Computed values

RhAuSn2 in P-3m1; r²SCAN; volume 20.6 Å³ per atom
CuMn3Br8 in C2/m; r2SCAN+U+rVV10; volume 26.2 Å³ per atom
CdLi2O4Ti in I-42m, No. 121; HSEsol; volume 11.6 Å³ per atom
FNb4O5Rb in P4/mmm, No. 123; r²SCAN; volume 13.4 Å³ per atom
ordered Ba1.5Ca1.5SbN in P63/mmc, No. 194; r2SCAN+rVV10; volume 27.4 Å³ per atom
AsBa2Cl in R-3m, No. 166; HSEsol; volume 35.5 Å³ per atom
Bi4GeSe7 in P-3m1, No. 164; r2SCANh; volume 28.8 Å³ per atom
ordered Ag2Te0.5S2.5 in I4/m, No. 87; r2SCAN+rVV10; volume 19.1 Å³ per atom
CaAg2Ge2 in I4/mmm; r²SCAN; volume 20.4 Å³ per atom [experimental value: volume 20.49 Å³/atom (diffraction)]
Al4SnO8 in C2/m; HSE; volume 10.5 Å³ per atom
Zr4InGe7 in Pmm2; r²SCAN; volume 18.7 Å³ per atom
calcium gallate in Pna21, No. 33; r2SCANh; volume 12.9 Å³ per atom [experimental value: volume 12.69 Å³/atom (diffraction)]
BaLi4Pb8 in I4/mmm, No. 139; r²SCAN; volume 27.4 Å³ per atom
Au2Pt7 in P-31m, No. 162; r2SCAN+rVV10; volume 15.5 Å³ per atom
ordered Cu2Te2.5Se0.5 in Pmmn, No. 59; r²SCAN; volume 24.0 Å³ per atom
Ag2HgS3SiTe in Cm, No. 8; r²SCAN; volume 24.2 Å³ per atom